Computed values

formula & space group & system & theory & average volume per atom [Å^3/atom] & experiment \\
\hline
TeSe2 & C2 & - & HSE06+D3(BJ) & 26.7 & - \\
Na2Ba2UO2S4 & P-1 & +1.2% [001] uniaxial strain & r2SCAN meta-GGA & 23.5 & unstrained Na2Ba2UO2S4 (P-1): volume 22.92 Å³/atom (100 K, diffraction) \\
Zr4N & Pm-3m & - & WC & 18.4 & - \\
Mn2Fe5Ga & I4/mmm & - & GGA-PBEsol & 10.9 & - \\
CrZr2NbN4 & C2/m & - & MACE-MPA-0 (machine-learned potential) & 11.1 & - \\
Ni5PbGe & P4/mmm & - & r2SCAN meta-GGA & 13.2 & - \\
ordered Hf2In0.5Ga0.5 & Cmmm & -1.2% [010] uniaxial strain & r2SCAN meta-GGA & 20.7 & - \\
Rb2CuCl3 & I4/mmm & - & SCAN & 29.4 & - \\
LiOsF6 & R-3 & - & WC & 13.0 & - \\
C14H10 & P21 & 2 GPa & r2SCAN+D3(BJ) & 8.4 & C14H10 (P21) at ambient pressure: volume 10.09 Å³/atom (diffraction) \\
TiMo5Ge2 & P-4m2 & 4 GPa & r2SCAN meta-GGA & 14.8 & - \\
SrH2S2 & P-3m1 & - & DFT-LDA & 20.0 & - \\
Nb6FeAl2 & P-62m & - & r2SCAN meta-GGA & 16.9 & - \\
Ir4Rh4Zn4MgAl3 & P-42m & - & GGA-PBEsol & 13.4 & - \\
Ba3Nb2TiO9 & P-3m1 & - & HSE06 hybrid DFT & 13.3 & - \\
Au3Sn & Fm-3m & - & PET-OMat-S (machine-learned potential) & 19.8 & - \\